Calculated properties

Q: What does DFT (LDA) give for Y<sub>4</sub>InZn in P4/mmm, #123?
A: The ΔH<sub>f</sub> is -0.3 eV atom⁻¹.

Task: estimate the hybrid DFT (HSE06) result for Sc5Co4Pt in P4/mmm.
Answer: mean atomic volume 17 Å3/atom

Q: What does hybrid DFT (HSE06) give for rock-salt tin monotelluride in Fm-3m, #225?
A: The mean atomic volume is 32 Å3/atom.
In experiments on it, the volume is 31.55 Å³/atom (diffraction).

Q: What does DFT (LDA) give for MgAuZn<sub>2</sub> in P4/mmm, #123?
A: The density of states N(E) averaged over approximately E<sub>F</sub> ± 0.2 eV is 0.299 states/eV per atom and the avg. Fermi velocity v<sub>F</sub> is 11.65 10⁵ m/s.

Q: What does r²SCAN+D3(BJ)-ATM give for KBrF in I4/mmm, #139?
A: The direction-averaged optical dielectric constant is 2.711, the static refractive index n(0) averaged over directions is 1.647 and the birefringence n<sub>∥</sub> − n<sub>⊥</sub> relative to the optic axis is 0.410.

Task: estimate the DFT (r2SCAN) result for YScAu<sub>2</sub>Ga<sub>2</sub> in P-3m1, #164.
Answer: density of states N(E) averaged over approximately E<sub>F</sub> ± 0.2 eV 0.345 states/eV per atom, orientationally averaged unscreened plasma frequency 4.300 eV, free-carrier plasma energy in the ab plane 4.391 eV, Drude plasma frequency for light polarized along c 4.111 eV, ρ<sub>0λ</sub> averaged over transport directions 18.29 10⁻¹⁶ Ω m² and ρλ perpendicular to the c-axis 19.09 10⁻¹⁶ Ω m²

Task: estimate the PET-OMat-S (machine-learned potential) result for HfNiAg in I4mm, #107 (remark: without LO-TO splitting).
Answer: highest-frequency Γ mode without LO–TO splitting 185 1/cm

Q: What does hybrid DFT (HSE06) give for MgLaY in I4mm, #107 ([110], [001] shear strain component = +2.25%)?
A: The calculated band-gap energy is 0.0 eV.

Q: What does PBEsol+SOC give for Ac<sub>2</sub>O<sub>3</sub> (actinium(III) oxide) in P-3m1, #164 (P = 8 GPa)?
A: The mean atomic volume is 17 Å3/atom.
In experiments on Ac2O3 (P-3m1) at ambient pressure, the volume is 18.16 Å³/atom (diffraction).

Q: What does SevenNet-0 (machine-learned potential) give for La<sub>2</sub>Pd<sub>2</sub>PNO<sub>2</sub> in P4mm, #99 (remark: doubtful: it relaxed to a cell whose proportions differ from the given one's by over 8%)?
A: The ΔH<sub>f</sub> is -1.6 eV atom⁻¹.

Task: estimate the SevenNet-0 (machine-learned potential) result for PtTe in R3m, #160.
Answer: ΔH<sub>f</sub> -0.3 eV atom⁻¹

Q: What does HSE06+D3(BJ) give for Zr<sub>3</sub>PtSe<sub>8</sub> in P-3m1, #164 (remark: doubtful: the gap is so narrow that the bands may be crossed or inverted)?
A: The calculated minimum direct energy gap is 1.101 eV.

Task: estimate the PET-OMAD-S (machine-learned potential) result for Cd2STe in Pmn21 (at 1 GPa).
Answer: mean atomic volume 28 Å3/atom

Task: estimate the PET-OMat-S (machine-learned potential) result for Heusler FeCo<sub>2</sub>Sn.
Answer: bulk modulus 155 GPa

Q: What does hybrid DFT (HSE06) give for La<sub>3</sub>Au<sub>3</sub>SbP<sub>2</sub>H<sub>3</sub> in R3, #146?
A: The calculated band-gap energy is 0.6 eV.

Q: What does HISS give for As<sub>2</sub>O<sub>3</sub> (diarsenic trioxide) in Fdd2, #43?
A: The calculated band-gap energy is 5.3 eV.
Measurements on As2O3 (phase not stated) find a band gap of 4.0 eV.

Task: estimate the revTPSS result for B<sub>7</sub>N<sub>5</sub>Sb<sub>2</sub> in I-4m2, #119.
Answer: density of states N(E) averaged over approximately E<sub>F</sub> ± 0.4 eV 0.170 states/eV per atom

Q: What does mBJ give for CaSc<sub>2</sub>O<sub>4</sub> (calcium scandium oxide) in Fd-3m, #227?
A: The electron band mass is 1.13 m_e.

Q: What does hybrid DFT (HSE06) give for GeO<sub>2</sub> (germanium oxide) in C2/m, #12?
A: The calculated minimum direct energy gap is 4.369 eV.
When GeO2 (rutile, P42/mnm) is measured, the band gap is 4.68 eV (10 K, optical absorption).

Q: What does HSE03 give for FrPtF<sub>6</sub> in R-3m, #166 (under biaxial strain of -1% in the (0001) plane) (remark: doubtful: the cell isn't fully relaxed)?
A: The density of states N(E) averaged over approximately E<sub>F</sub> ± 0.2 eV is 0.690 states/eV per atom, the elastic strain energy is 0.266 meV per atom and the ⟨σ<sub>∥</sub>⟩ (tension positive) is -0.015 GPa.

Q: What does hybrid DFT (HSE06) give for Fr<sub>2</sub>NaBiH<sub>2</sub>F<sub>4</sub> in I4/mmm, #139?
A: The mean atomic volume is 20 Å3/atom.

Task: estimate the DFT-PBEsol result for PMCA copper zinc tin sulfide.
Answer: mean atomic volume 19 Å3/atom
As measured, Cu2ZnSnS4 (I-4) has a volume of 20.02 Å³/atom (293 K, diffraction).

Q: What does GAM give for La3BiO3 in C2/m?
A: The ΔH<sub>f</sub> is -2.4 eV atom⁻¹.

Task: estimate the PET-OMAD-S (machine-learned potential) result for ZrPtSn in F-43m (remark: without LO-TO splitting).
Answer: highest-frequency Γ mode without LO–TO splitting 188 1/cm

Task: estimate the DFT (r2SCAN) result for ordered Cd<sub>0.5</sub>Hg<sub>0.5</sub>S in R3m, #160.
Answer: density 6.090 g/cm^3, average distance from each atom to its closest neighbor 2.552 angstrom, cell parameter a 4.178 angstrom, cell length c 20.40 angstrom and average distance from the S site to its 4 nearest neighbors 2.556 angstrom

Task: estimate the DFT (r2SCAN) result for NbTa<sub>2</sub>Mo in F-43m, #216.
Answer: electron-phonon coupling parameter 0.715 and average distance an electron travels between collisions at room temperature 5.011 nm

Task: estimate the rev-vdW-DF2 result for PbAg<sub>2</sub>SiS<sub>3</sub>Se in P1, #1.
Answer: calculated band-gap energy 1.0 eV

Task: estimate the DFT-PBEsol result for MgYAuGa in F-43m, #216 (uniaxial strain ε = +2% along [110]).
Answer: lowest zone-centre optic mode frequency (negative when imaginary) 82.29 1/cm

Q: What does PET-MAD-S 1.6 (machine-learned potential) give for CaWF6 in Fm-3m?
A: The mean atomic volume is 19 Å3/atom.

Task: estimate the HISS+SOC result for Zr<sub>3</sub>ScAg<sub>4</sub> in I4mm, #107.
Answer: mean atomic volume 20 Å3/atom

Q: What does Hartree-Fock give for defect chalcopyrite CdAl2Se4 in I-4 (remark: without LO-TO splitting)?
A: The highest-frequency Γ mode without LO–TO splitting is 381 1/cm.

Task: estimate the DFT (r2SCAN) result for Ta5Au in C2/m.
Answer: mean atomic volume 18 Å3/atom